Computed values

- Ti2NiAs (P21/m), (100) surface, 9.3 Å film: r²SCAN+rVV10 theoretical band gap 0.0 eV
- AlGa2P2Sb (Imm2): r²SCAN theoretical band gap 1.1 eV
- Ta2PdAl3 (P63/mmc), (10-10) surface, 8.9 Å film: HSE theoretical band gap 0.0 eV
- Co2Ir3(10-11) (R-3m), 9.2 Å thick film: GGA-PBEsol theoretical band gap 0.0 eV
- magnesium cyanamide(110) (I-42d), 6.3 Å thick film: HSE theoretical band gap 5.5 eV
- ZnBe2Se3(010) (Cc), 5.6 Å thick film: r²SCAN theoretical band gap 2.5 eV
- SnPtGe (F-43m), (110) surface, 6.6 Å film: HISS theoretical band gap 0.0 eV
- K2GeI4 (Fmmm): HSE theoretical band gap 1.4 eV
- V3Cu (Cmmm), (010) surface, 5.8 Å film: HSE theoretical band gap 0.0 eV
- CuIr2Sc3(100) (Cmmm), 4.6 Å thick film: r²SCAN+SOC theoretical band gap 0.0 eV
- Cu3AgPd2, slab model of the (101) surface, parent-cubic {310} orientation, thickness of about 8 Å, with replacement of the outermost copper by lithium: GGA-PBEsol theoretical band gap 0.0 eV
- SnCuO2 (P4mm): TM theoretical band gap 0.0 eV
- Cs4TeHI (I4mm), (100) surface, 11.3 Å film: HSEsol theoretical band gap 2.1 eV
- La2NiPtSn (Pm): GGA-PBEsol theoretical band gap 0.0 eV
- Sn4Ni3Pt2(11-20) (P3m1), 4.2 Å thick film: GGA-PBEsol theoretical band gap 0.0 eV
- Rb2ZrCl4Br2 (I4/m): mTASK theoretical band gap 4.7 eV [experimental value: Rb2ZrCl4Br2 (alloy, Fm-3m): optical gap 3.78 eV (optical band gap)]
- SnCuDy (P63mc): BLYP+U+SOC theoretical band gap 0.0 eV
- CuTiSb(001) (I4/mmm), 20.1 Å thick film: r²SCAN theoretical band gap 0.0 eV
- V4Mn3Mo (Im-3m): GGA-PBEsol theoretical band gap 0.0 eV
- Ba2Cu2Cr2TeS5 (Pm): HSE theoretical band gap 1.2 eV
- AlGaPt2Sr(100) (I-4m2), 4.2 Å thick film: TM theoretical band gap 0.0 eV
- In2AuNiPd(11-20) (P3m1), 8.7 Å thick film: HSE theoretical band gap 0.0 eV
- AlGaNP(110) (Pmc21), 12.1 Å thick film: HISS theoretical band gap 2.5 eV
- SrO (P42/mnm): HSE theoretical band gap 3.6 eV [experimental value: SrO (Fm-3m): band gap 5.8 eV]
- CrP4 (C2/c), (001) surface, 7.9 Å film: HSE (remark: doubtful) theoretical band gap 0.0 eV
- Zn2Pd8Sb(110) (C2/m), 11.6 Å thick film: GGA-PBEsol theoretical band gap 0.0 eV
- Al5Ir4Ti(110) (P4/mmm), 4.2 Å thick film: HSE theoretical band gap 0.0 eV
- Pb4GeTe5(110) (I4), 21.3 Å thick film: HSE theoretical band gap 1.4 eV
- Rb2Cs2OAt2(100) (I4/mmm), 11.3 Å thick film: r²SCAN theoretical band gap 1.4 eV
- LuSbO4 (P4/nbm): DD-PBE0 theoretical band gap 4.1 eV
- Hg5CdMg4S2Se8 (Pm): HSE theoretical band gap 1.0 eV
- CsBr2 (I4/mmm): MS1 theoretical band gap 2.7 eV